First-principles data

Task: estimate the DFT (r2SCAN) result for Ba2SrZn2 (space group Cmmm).
Answer: volume 41.7 Å³/atom

Q: What does r2SCAN+U give for Sr2VMoO6 (space group Cmme)?
A: The volume is 12.2 Å³/atom.

In the lab, Sc2Ni12P7 (P-6) shows a volume of 12.20 Å³/atom (295 K, diffraction).
Task: estimate the DFT (r2SCAN) result for Sc2Ni12P7 (space group P-6).
Answer: volume 11.7 Å³/atom

Q: What does DFT (r2SCAN) give for Y2Al3Ge2 (space group C2/m)?
A: The volume is 19.8 Å³/atom.

Task: estimate the DFT (r2SCAN) result for ScHfInAl (space group P4mm).
Answer: volume 20.3 Å³/atom

Task: estimate the DFT (r2SCAN) result for AgBi2F8 (space group C2/m).
Answer: volume 13.9 Å³/atom

Task: estimate the DFT (r2SCAN) result for Mn3FeRh4 (space group Pmmm).
Answer: volume 13.9 Å³/atom

Task: estimate the r2SCAN+rVV10 result for LaInGeS4 (space group P2_1).
Answer: volume 25.9 Å³/atom

Task: estimate the DFT (r2SCAN) result for CaCuO2 (space group P2_1/c).
Answer: volume 11.9 Å³/atom

Task: estimate the DFT (r2SCAN) result for Ba3Pt2Ga4 (space group C2/m).
Answer: volume 26.5 Å³/atom

Q: What does DFT (r2SCAN) give for TaCu5Zn4 (space group P4/mmm)?
A: The volume is 12.9 Å³/atom.

Task: estimate the DFT (r2SCAN) result for ScZnAl (space group Imma).
Answer: volume 17.2 Å³/atom

Q: What does DFT (r2SCAN) give for Hf3Co2Ru (space group P4/mmm)?
A: The volume is 16.3 Å³/atom.

Q: What does DFT (r2SCAN) give for Zn4AsNI2 (space group I-4)?
A: The volume is 23.3 Å³/atom.

Q: What does DFT (r2SCAN) give for ScPtGe (space group Pnma)?
A: The volume is 17.4 Å³/atom.

Q: What does DFT (r2SCAN) give for Zr3Rh4In (space group Pmma)?
A: The volume is 17.4 Å³/atom.